First-principles data

formula, space group, system, theory, result, lab value
Zr2Se3, C2/m, -, DFT-r2SCAN, modulus of rigidity 42 GPa; E 106 GPa, -
MgCu₂ Laves phase, -, -, DFT-r2SCAN, enthalpy of formation -0.1 eV/atom, formation enthalpy -35 kJ/mol (C15)
strontium orthoborate, "Pnnm, no. 58", (001) slab, DFT-r2SCAN, surface energy per unit area 0.8 J/m^2, -
PbTi₃O₇, "P2₁/m, no. 11", -, r2SCAN+rVV10, modulus of rigidity 75 GPa; E 194 GPa, -
Sillén-type BaBiO₂Br, -, -, DFT-r2SCAN, magnetic moment per atom 0.0 Bohr magnetons per atom, -
Ba₂GaN, "Pnma, no. 62", (101) slab, DFT-r2SCAN, workfunction 2.4 eV, -
Mg₂Ag₃Ga, "Cmmm, no. 65", -, DFT-r2SCAN, volume per atom 17 Å3/atom, -
HoTaN2, P63/mmc, "(10-10) surface, slab: large", RPBE, RPBE adsorption energy of H -0.69 eV; RPBE adsorption energy of N -1.44 eV; ΔE_H* − ΔE_N* (RPBE) 0.748 eV, -
SrLa₂Se₄, "I4̄2d, no. 122", "neutral lanthanum monovacancy, under lanthanum-rich conditions", r2SCAN+rVV10, E_form 8.4 eV, -
Ta₃AlN, "Cmcm, no. 63", (131) slab, DFT-r2SCAN, surface energy per unit area 2.3 J/m^2, -
HfTaN, "P4/nmm, no. 129", (111) slab, DFT-r2SCAN, workfunction 3.1 eV, -
RbLaMnWO₆, "P2₁, no. 4", -, r2SCAN+U, magnetic moment per atom 0.0 Bohr magnetons per atom, -
MnCrTeO₆, "P2₁2₁2, no. 18", -, r2SCAN+U+rVV10, crystal density 4.79 g/cc; formation energy with respect to competing phases 190 meV atom⁻¹, -
Mn₄FeGa, "Cmmm, no. 65", -, DFT-r2SCAN, enthalpy of formation -0.1 eV/atom, -
ordered GeTe₀.₅Se₀.₅, "R3̄m, no. 166", -, DFT-HSE06, enthalpy of formation -0.1 eV/atom, -
GdZrCu₄Si₄, "P4/mmm, no. 123", -, DFT-r2SCAN, enthalpy of formation -0.5 eV/atom, -
Co₂Al, "P3̄m1, no. 164", -, DFT-r2SCAN, modulus of rigidity 108 GPa; E 268 GPa, -
K2SrTa2O7, I4/mmm, -, DFT-r2SCAN, enthalpy of formation -3.0 eV/atom, -
molybdenum digermanide, "P6₂22, no. 180", -, DFT-PBEsol, volume per atom 15 Å3/atom, MoGe2 (Pnma): volume 15.65 Å³/atom (diffraction)
Al2TeSe2, Cc, -, DFT-r2SCAN, enthalpy of formation -0.8 eV/atom, -
Sc₆Pt₅Ag, "Immm, no. 71", -, DFT-r2SCAN, mean energy for a set of vacant lattice sites 0.58 eV, -
Co₃Ga₂Ge₂, "Immm, no. 71", (100) slab, r2SCAN+rVV10, surface energy per unit area 1.6 J/m^2, -
HfCuGe, "I4/mmm, no. 139", (112) slab, DFT-PBEsol, surface energy per unit area 1.7 J/m^2, -
Sr₂LaTa₃O₁₁, "Immm, no. 71", -, DFT-HSE06, volume per atom 14 Å3/atom, volume 13.71 Å³/atom (diffraction)